{"formula": "Cu2NbO3", "sg": "Pca21", "xc": "r²SCAN", "remark": "the magnetic order is undecided", "max. atomic moment [μ_B]": 0.65, "Js [T]": 0.05, "unsigned degree of spin polarisation at EF [%]": 56, "magnetic energy difference ΔE = E_other − EFM (lowest-energy other order) [meV per magnetic atom]": 1}
{"formula": "Cu2 Ru1 S3", "sg": "I4/mmm", "xc": "r²SCAN+rVV10", "remark": "the magnetic order is undecided", "max. atomic moment [μ_B]": 0.14, "Js [T]": 0.00, "unsigned degree of spin polarisation at EF [%]": 0.00, "magnetic energy difference ΔE = E_other − EFM (lowest-energy other order) [meV per magnetic atom]": 0.0}
{"formula": "Fe1 Mn5", "sg": "C2/m", "xc": "r²SCAN", "max. atomic moment [μ_B]": 3.69, "Js [T]": 0.00, "unsigned degree of spin polarisation at EF [%]": 0.00}
{"formula": "O9 Pd1 V4", "sg": "P4/n", "xc": "r²SCAN+U", "max. atomic moment [μ_B]": 0.71, "Js [T]": 0.00, "magnetic energy difference ΔE = E_other − EFM (lowest-energy other order) [meV per magnetic atom]": -6}
{"formula": "H1 Mo1 O2", "sg": "Pmn21", "xc": "r²SCAN+U", "max. atomic moment [μ_B]": 1.74, "Js [T]": 0.00, "magnetic energy difference ΔE = E_other − EFM (lowest-energy other order) [meV per magnetic atom]": -37}
{"formula": "Ba2SrFeN3", "sg": "P-3", "xc": "r²SCAN", "max. atomic moment [μ_B]": 1.62, "Js [T]": 0.00, "magnetic energy difference ΔE = E_other − EFM (lowest-energy other order) [meV per magnetic atom]": -35}
{"formula": "Mo3CrC3", "sg": "Pmm2", "xc": "r²SCAN", "max. atomic moment [μ_B]": 2.50, "Js [T]": 0.02, "unsigned degree of spin polarisation at EF [%]": 5}
{"formula": "In1 Mn2 Mo1", "sg": "Fm-3m", "xc": "GGA-PBEsol", "max. atomic moment [μ_B]": 1.82, "Js [T]": 0.21, "unsigned degree of spin polarisation at EF [%]": 48, "magnetic energy difference ΔE = E_other − EFM (lowest-energy other order) [meV per magnetic atom]": 11}
{"formula": "Cr2 Ge1", "sg": "Pnma", "xc": "r²SCAN", "max. atomic moment [μ_B]": 3.16, "Js [T]": 0.00, "unsigned degree of spin polarisation at EF [%]": 45}
{"formula": "Mg1 Sn2 Y3", "sg": "Pnma", "xc": "r²SCAN", "remark": "the magnetic order is undecided", "max. atomic moment [μ_B]": 0.13, "Js [T]": 0.04, "unsigned degree of spin polarisation at EF [%]": 12}
{"formula": "Cu3 O4", "sg": "P21/c", "xc": "r²SCAN", "remark": "the magnetic order is undecided", "max. atomic moment [μ_B]": 0.21, "Js [T]": 0.13, "unsigned degree of spin polarisation at EF [%]": 52, "magnetic energy difference ΔE = E_other − EFM (lowest-energy other order) [meV per magnetic atom]": 2}
{"formula": "O7 Ta2 V1", "sg": "Cmmm", "xc": "r²SCAN+U+rVV10", "remark": "the magnetic order is undecided", "max. atomic moment [μ_B]": 0.81, "Js [T]": 0.00, "magnetic energy difference ΔE = E_other − EFM (lowest-energy other order) [meV per magnetic atom]": 0.0}
{"formula": "As4 Nb2 Sr3", "sg": "C2/m", "xc": "r²SCAN", "max. atomic moment [μ_B]": 0.14}
{"formula": "Ge3 Sc4 Sn1 V4", "sg": "Amm2", "xc": "r²SCAN", "remark": "the magnetic order is undecided", "max. atomic moment [μ_B]": 0.19, "Js [T]": 0.00, "unsigned degree of spin polarisation at EF [%]": 0.00, "magnetic energy difference ΔE = E_other − EFM (lowest-energy other order) [meV per magnetic atom]": -3.3}
{"formula": "Co4 Ge2 Mn1 Ti1", "sg": "Amm2", "xc": "r²SCAN", "max. atomic moment [μ_B]": 3.39, "Js [T]": 0.85, "unsigned degree of spin polarisation at EF [%]": 100, "magnetic energy difference ΔE = E_other − EFM (lowest-energy other order) [meV per magnetic atom]": 87, "experiment": "Co2Mn0.5Ti0.5Ge (alloy, Fm-3m): saturation moment per atom 0.85 μB (low temperature compared to Tc, SQUID magnetometry)"}
{"formula": "Co9 Lu6 Mn1 Si2", "sg": "P-3m1", "xc": "r²SCAN", "max. atomic moment [μ_B]": 2.88, "Js [T]": 0.42, "unsigned degree of spin polarisation at EF [%]": 22, "magnetic energy difference ΔE = E_other − EFM (lowest-energy other order) [meV per magnetic atom]": 10}
{"formula": "Au1 Hf2 V1", "sg": "Pmma", "xc": "r²SCAN", "max. atomic moment [μ_B]": 1.75, "Js [T]": 0.00, "unsigned degree of spin polarisation at EF [%]": 0.00, "magnetic energy difference ΔE = E_other − EFM (lowest-energy other order) [meV per magnetic atom]": -127}
{"formula": "Al1 Ti2 V1", "sg": "P4/mmm", "xc": "r²SCAN", "max. atomic moment [μ_B]": 1.97, "Js [T]": 0.36, "unsigned degree of spin polarisation at EF [%]": 75, "magnetic energy difference ΔE = E_other − EFM (lowest-energy other order) [meV per magnetic atom]": 53.3}
{"formula": "Cr1 F7 W1", "sg": "P-1", "xc": "r²SCAN+U+rVV10", "remark": "the magnetic order is undecided", "max. atomic moment [μ_B]": 2.47, "Js [T]": 0.28, "magnetic energy difference ΔE = E_other − EFM (lowest-energy other order) [meV per magnetic atom]": -2}
{"formula": "Co1 Ni1 O3", "sg": "R3", "xc": "r²SCAN+U", "max. atomic moment [μ_B]": 1.50, "Js [T]": 0.26, "magnetic energy difference ΔE = E_other − EFM (lowest-energy other order) [meV per magnetic atom]": 111}
{"formula": "Nb2 Ta1 Te5", "sg": "C2/m", "xc": "r²SCAN+rVV10", "max. atomic moment [μ_B]": 0.13, "Js [T]": 0.00, "unsigned degree of spin polarisation at EF [%]": 0.00, "magnetic energy difference ΔE = E_other − EFM (lowest-energy other order) [meV per magnetic atom]": -6}
{"formula": "Cu1 O3 Ru1", "sg": "R3c", "xc": "r²SCAN", "max. atomic moment [μ_B]": 1.14, "Js [T]": 0.68, "unsigned degree of spin polarisation at EF [%]": 100, "magnetic energy difference ΔE = E_other − EFM (lowest-energy other order) [meV per magnetic atom]": 13}
{"formula": "AlVO2(BO3)", "sg": "P21/c", "xc": "r²SCAN+U", "remark": "the magnetic order is undecided", "max. atomic moment [μ_B]": 0.71, "Js [T]": 0.00, "magnetic energy difference ΔE = E_other − EFM (lowest-energy other order) [meV per magnetic atom]": 0.0}
{"formula": "Ga6 Mn2 P1", "sg": "P3m1", "xc": "r²SCAN", "remark": "the magnetic order is undecided", "max. atomic moment [μ_B]": 4.01, "Js [T]": 0.25, "unsigned degree of spin polarisation at EF [%]": 28}
{"formula": "CdInMoO4", "sg": "Imma", "xc": "r²SCAN+U", "max. atomic moment [μ_B]": 1.80, "Js [T]": 0.00, "magnetic energy difference ΔE = E_other − EFM (lowest-energy other order) [meV per magnetic atom]": -45}
{"formula": "Cu2 Mo1 O5", "sg": "C2/m", "xc": "r²SCAN+U", "max. atomic moment [μ_B]": 0.63, "Js [T]": 0.00, "magnetic energy difference ΔE = E_other − EFM (lowest-energy other order) [meV per magnetic atom]": -13}
{"formula": "CaPd5C3", "sg": "P-3", "xc": "r²SCAN", "remark": "the magnetic order is undecided", "max. atomic moment [μ_B]": 0.23, "Js [T]": 0.03, "unsigned degree of spin polarisation at EF [%]": 24, "magnetic energy difference ΔE = E_other − EFM (lowest-energy other order) [meV per magnetic atom]": 0.0}
{"formula": "Co1 In1 O5 Te1", "sg": "P21/m", "xc": "r²SCAN+U+rVV10", "max. atomic moment [μ_B]": 2.64, "Js [T]": 0.00, "magnetic energy difference ΔE = E_other − EFM (lowest-energy other order) [meV per magnetic atom]": -19}
{"formula": "MnFe4B2P", "sg": "I4/mcm", "xc": "r²SCAN", "max. atomic moment [μ_B]": 2.69, "Js [T]": 1.67, "unsigned degree of spin polarisation at EF [%]": 23, "magnetic energy difference ΔE = E_other − EFM (lowest-energy other order) [meV per magnetic atom]": 25, "experiment": "MnFe4B2P (alloy, tetragonal Cr5B3 type, I4/mcm): saturation moment per atom 0.9387 μB (5 K, SQUID magnetometry)"}
{"formula": "Co1 Mg1 S2", "sg": "I-42d", "xc": "r²SCAN", "max. atomic moment [μ_B]": 2.30, "Js [T]": 0.00, "magnetic energy difference ΔE = E_other − EFM (lowest-energy other order) [meV per magnetic atom]": -87}
{"formula": "W2MnB4", "sg": "Immm", "xc": "r²SCAN", "max. atomic moment [μ_B]": 3.31, "Js [T]": 0.00, "unsigned degree of spin polarisation at EF [%]": 0.00, "magnetic energy difference ΔE = E_other − EFM (lowest-energy other order) [meV per magnetic atom]": -107}
{"formula": "F8 Pd1 Zr1", "sg": "Cm", "xc": "r²SCAN+rVV10", "remark": "the magnetic order is undecided", "max. atomic moment [μ_B]": 0.15, "Js [T]": 0.00, "unsigned degree of spin polarisation at EF [%]": 98, "magnetic energy difference ΔE = E_other − EFM (lowest-energy other order) [meV per magnetic atom]": 0.0}